| formula | space group | case | observed | method | remark | bulk modulus [GPa] |
|---|---|---|---|---|---|---|
| B1 indium monophosphide | - | - | bulk modulus 130 GPa (NaCl, high-pressure phase, extrapolated to zero pressure, ADXD) | DFT (LDA) | - | 90 |
| AuCu3 | P4/nmm | - | AuCu3 (Pm-3m): bulk modulus 152 GPa | PET-MAD-S 1.6 (machine-learned potential) | - | 133 |
| C<sub>4</sub>Hf<sub>5</sub>O | Immm | - | - | DFT (r2SCAN) | - | 239 |
| Co-Pt-Cu compound CoPt<sub>2</sub>Cu<sub>3</sub> | Pmmm | - | - | EAM (force field) | - | 164 |
| W-Co-Pt-Ni compound W<sub>2</sub>Co<sub>3</sub>PtNi<sub>2</sub> | Pmm2 | - | - | DFT-PBEsol | - | 293 |
| Sr2SiO4 | I4/mmm | - | - | DFT (r2SCAN) | - | 141 |
| Ti-Cu-Cd compound TiCu<sub>4</sub>Cd | F-43m | constrained to the ZrCu<sub>4</sub>Cd lattice | - | hybrid DFT (HSE06) | - | 95 |
| zirconium niobium cobalt silicide (ZrNbCoSi<sub>2</sub>) | I-4m2 | - | - | DFT-PBEsol | - | 168 |
| Li-Cu compound LiCu<sub>3</sub> | Pm-3m | - | - | PET-MAD-S 1.6 (machine-learned potential) | - | 100 |
| ordered Al<sub>0.6</sub>Ga<sub>0.4</sub>P<sub>0.4</sub>As<sub>0.6</sub> | Cm | - | - | GFN1-xTB (tight binding) | - | 65 |
| FePt2Pd6 | C2/m | - | - | MACE-MPA-0 (machine-learned potential) | - | 185 |
| strontium diiodide | R-3m | - | - | BEEF-vdW | - | 9 |
| calcium vanadium oxide (CaV<sub>2</sub>O<sub>4</sub>) | Cmcm | - | - | DFT-PBEsol | not the ground state; doubtful: the cells may be in different spin or electronic states, so their differences needn't come from the stated change | 215 |
| potassium yttrium sulfide (KYS<sub>2</sub>) | R-3m | - | - | CHGNet 0.3.0 (machine-learned potential) | - | 40 |
| BrCs<sub>2</sub>F<sub>3</sub>Pd | Amm2 | - | - | SevenNet-0+D3(BJ) (machine-learned potential) | - | 18 |
| manganese mercury sulfide (Mn<sub>3</sub>HgS<sub>4</sub>) | Pmm2 | - | - | PET-OMat-S (machine-learned potential) | not the ground state | 56 |
| vanadium cobalt germanide (VCoGe<sub>2</sub>) | P4/nmm | - | - | DFT-PBEsol | - | 161 |
| Ti-V-Co compound TiV<sub>2</sub>Co | Immm | - | - | DFT-PBEsol | - | 196 |
| Sc5Sb4S | I4/m | - | - | DFT (r2SCAN) | - | 74 |
| ordered In<sub>0.5</sub>Ga<sub>0.5</sub>Se | P4/mmm | - | - | DFT-PBEsol | - | 61 |
| ordered TiTa<sub>0.5</sub>Nb<sub>0.5</sub>NiAl<sub>5</sub> | I4/mmm | - | - | DFT (r2SCAN) | - | 132 |
| Co-Pt compound CoPt<sub>7</sub> | Fm-3m | - | - | DFT-PBEsol | - | 278 |
| Mn2ZnGa | P4/mmm | - | - | PET-OMat-S (machine-learned potential) | - | 95 |
| copper scandium telluride (CuScTe<sub>2</sub>) | P-4m2 | - | - | rev-vdW-DF2 | - | 19 |
| kotulskite (palladium monotelluride) | P6<sub>3</sub>/mmc | - | - | DFT (r2SCAN) | - | 105 |
| BGa<sub>5</sub>InSb<sub>7</sub> | R3m | - | - | PET-OMAD-S (machine-learned potential) | - | 51 |
| rocksalt gallium monophosphide | - | - | GaP (zincblende, F-43m): bulk modulus 88.7 GPa | MACE-MPA-0 (machine-learned potential) | - | 92 |
| Au-Cu-In compound Au<sub>4</sub>CuIn<sub>5</sub> | P3m1 | - | - | PET-OMat-S (machine-learned potential) | - | 59 |
| rubidium vanadium nitride (RbVN<sub>2</sub>) | Fd-3m | - | - | DFT-PBEsol | - | 111 |
| Fe-In-Sn compound Fe<sub>10</sub>InSn | C2/m | - | - | SevenNet-l3i5 (machine-learned potential) | - | 148 |
| potassium hydride | Fm-3m | - | bulk modulus 15.6 GPa (powder, high-pressure X-ray diffraction) | PBEsol+D3(BJ) | - | 17 |
| magnesium titanium trioxide | R32 | R32 configuration, 12% heteroatomic pairs | MgTiO3 (R-3): bulk modulus 161 GPa (single crystal, high-pressure single-crystal X-ray diffraction) | MACE-MPA-0 (machine-learned potential) | - | 102 |